1. Ir4As4Se3S [R3, No. 146]: SCAN+rVV10 cell volume per atom 16.9 A^3/atom
2. PrMn2Si2 [I4/mmm, No. 139]: DFT-PBEsol cell volume per atom 15.5 A^3/atom [measured: volume 17.05 Å³/atom (diffraction)]
3. Ba2CuAu [P63/mmc, No. 194]: optB88-vdW cell volume per atom 36.8 A^3/atom
4. CuGaW2O6 [R3, No. 146], +0.8% biaxial strain parallel to (0001): DFT-r2SCAN cell volume per atom 10.5 A^3/atom
5. HfMo2C2N [P3m1, No. 156]: DFT-PBEsol cell volume per atom 10.9 A^3/atom
6. α-gallium(III) oxide [R-3c, No. 167], uniaxial strain ε = +1.5% along [1-100]: PET-OMat-S (machine-learned potential) cell volume per atom 10.2 A^3/atom [measured: unstrained Ga2O3 (C2/m): volume 10.44 Å³/atom (273 K, diffraction)]
7. Zr2InN [R3m, No. 160]: mBEEF cell volume per atom 17.3 A^3/atom
8. AuIrS2 [R-3m, No. 166], uniaxial strain ε = -2% along [0001]: PET-OMAD-S+D3(BJ) (machine-learned potential) cell volume per atom 18.2 A^3/atom
9. BeCdGeS4 [I-4, No. 82]: DFT-PBEsol cell volume per atom 20.4 A^3/atom
10. TaNbCN [R3m]: PET-OMAD-S (machine-learned potential) cell volume per atom 10.8 A^3/atom
11. Mg2CdO3 [P-3m1, No. 164]: DFT-HSE06 cell volume per atom 10.6 A^3/atom
12. HgGaSbTe [R3m]: DFT-PBEsol (remark: doubtful: it relaxed to a cell whose proportions differ from the given one's by over 8%) cell volume per atom 31.3 A^3/atom
13. Hf3TaS6Se2 [C2/m, No. 12]: r2SCAN+D3(BJ) cell volume per atom 22.2 A^3/atom
14. Ca3As2P [P-62m, No. 189]: DFT-PBEsol cell volume per atom 24.7 A^3/atom
15. Al2S2Te [I41md, No. 109]: DFT-HSE06 cell volume per atom 25.7 A^3/atom
16. NaLiCdO2 [P3m1, No. 156], -1.5% biaxial strain parallel to (11-20): DFT-PBEsol cell volume per atom 12.1 A^3/atom